{"compound": "TiSi", "space_group": "Cmmm", "method": "WC", "electronic DOS in a window of about ±0.2 eV centered on the Fermi energy [states/eV per atom]": 0.576}
{"compound": "Hf4CrCN4", "space_group": "R3m", "method": "DFT-PBE", "electronic DOS in a window of about ±0.2 eV centered on the Fermi energy [states/eV per atom]": 0.248, "spin polarization near the Fermi level [%]": -11.35, "largest atomic spin magnetic moment [μ_B]": 2.163}
{"compound": "HfTiVN3", "space_group": "P3m1", "system": "at 8 GPa", "method": "DFT-r2SCAN", "electronic DOS in a window of about ±0.2 eV centered on the Fermi energy [states/eV per atom]": 0.468}
{"compound": "Al3InP4", "space_group": "Pm-3m", "method": "DFT (LDA)", "electronic DOS in a window of about ±0.2 eV centered on the Fermi energy [states/eV per atom]": 0.444}
{"compound": "Sr₂TiNbO₆", "space_group": "P4/mmm", "system": "+0.5% biaxial strain in the (001) plane", "method": "DFT-PBE", "electronic DOS in a window of about ±0.2 eV centered on the Fermi energy [states/eV per atom]": 0.200}
{"compound": "KAlTe2", "space_group": "P3m1", "system": "on the lattice of AgAlTe2", "method": "DFT-PBEsol", "remark": "doubtful", "electronic DOS in a window of about ±0.2 eV centered on the Fermi energy [states/eV per atom]": 0.161}
{"compound": "Bh CoPt", "space_group": "P-6m2", "system": "at 6 GPa", "method": "DFT (LDA)", "electronic DOS in a window of about ±0.2 eV centered on the Fermi energy [states/eV per atom]": 0.994, "Fermi-surface average of v_F [10⁵ m/s]": 3.650, "spin polarization near the Fermi level [%]": -62.17, "largest atomic spin magnetic moment [μ_B]": 1.837, "expt.": "CoPt (P4/mmm): ordered moment = 1.7 μB (for Co, on a powder)"}
{"compound": "BaAl₂", "space_group": "Fd-3m", "method": "rev-vdW-DF2", "electronic DOS in a window of about ±0.2 eV centered on the Fermi energy [states/eV per atom]": 0.573, "arithmetic mean of the Voigt and Reuss shear moduli [GPa]": 30.37, "Young's modulus (Voigt–Reuss–Hill average) [GPa]": 73.65, "elastic stiffness constant C11 [GPa]": 82.05, "elastic stiffness constant C12 [GPa]": 23.01, "elastic stiffness constant C44 [GPa]": 30.95}
{"compound": "VSnS₃Se", "space_group": "P3m1", "method": "DFT-r2SCAN", "remark": "doubtful: the average over energy may be far from the value at the Fermi level itself, and can even change the other way", "electronic DOS in a window of about ±0.2 eV centered on the Fermi energy [states/eV per atom]": 0.254}
{"compound": "Au₃AgSn₄", "space_group": "P2/m", "system": "on the lattice of Au3CuSn4", "method": "DFT-PBE", "electronic DOS in a window of about ±0.2 eV centered on the Fermi energy [states/eV per atom]": 0.344}
{"compound": "Nb₂Cr₂CN", "space_group": "P4mm", "method": "SCAN", "electronic DOS in a window of about ±0.2 eV centered on the Fermi energy [states/eV per atom]": 0.401}
{"compound": "CoAgSn₂", "space_group": "Pmn2₁", "system": "on the lattice of CoAgGe2", "method": "DFT-r2SCAN", "electronic DOS in a window of about ±0.2 eV centered on the Fermi energy [states/eV per atom]": 0.308}
{"compound": "Hf₂ZrNbN₄", "space_group": "Cmmm", "system": "-4.5% uniaxial strain along [001]", "method": "MS2", "electronic DOS in a window of about ±0.2 eV centered on the Fermi energy [states/eV per atom]": 0.336}
{"compound": "Pb₂FeNbO₆", "space_group": "P4/mmm", "method": "DFT-PBE", "remark": "not the ground state", "electronic DOS in a window of about ±0.2 eV centered on the Fermi energy [states/eV per atom]": 0.268, "spin polarization near the Fermi level [%]": -48.61, "largest atomic spin magnetic moment [μ_B]": 3.479, "expt.": "PbFe0.5Nb0.5O3 (alloy, rhombohedral perovskite, R3): ordered moment = 2.55 μB (polycrystal, for Fe, 4.2 K, neutron diffraction)"}
{"compound": "ordered SnS₀.₅Se₀.₅Te", "space_group": "P3m1", "method": "TPSS", "electronic DOS in a window of about ±0.2 eV centered on the Fermi energy [states/eV per atom]": 0.426}
{"compound": "TaW", "space_group": "Cmmm", "method": "DFT-PBEsol", "electronic DOS in a window of about ±0.2 eV centered on the Fermi energy [states/eV per atom]": 0.743, "Fermi-surface average of v_F [10⁵ m/s]": 6.527}